Compound; Symmetry; Case; Functional; Remark; Result; measured
Ir₃NiAu; P2/c; superlattice, 2/2 stacking; r²SCAN; -; V/N 14 Å³/atom; -
SrTiO₃; Amm2; -; rigid-ion Morse (force field); doubtful; V/N 12 Å³/atom; SrTiO3 (Pm-3m): volume = 11.91 Å³/atom (diffraction)
SrInSnH; P3m1; -; SevenNet-l3i5 (machine-learned potential); -; "elastic stiffness constant C44 13.88 GPa; Poisson's ratio (Hill) 0.344; longitudinal wave velocity of the polycrystalline aggregate 2.989 km/s; vt (polycrystal) 1.457 km/s; elastic Debye temperature θD 165.1 K"; -
ordered CaCd₀.₅Zn₀.₅Se₂; Pmm2; -; PBEsol; -; CBM effective mass 0.19 m0; -
ordered Cu₃Si₀.₅Ge₀.₅; Pmm2; superlattice, 1/1 stacking; SG4; doubtful: it includes the strain energy of another functional's geometry; enthalpy of formation -0.1 eV per atom; -
TaTiSi₂; P2₁/m; superlattice, 4/4 stacking; PBEsol; -; enthalpy of formation -0.7 eV per atom; -
HfZrIr₃Ni₃; Pmmm; superlattice, 2/2 stacking; MACE-MPA-0 (machine-learned potential); -; K0 218 GPa; -
rock-salt MgTe; -; -; PBEsol; doubtful: two programs disagree under PBEsol; imaginary part of the refractive index at 193 nm 2.713; -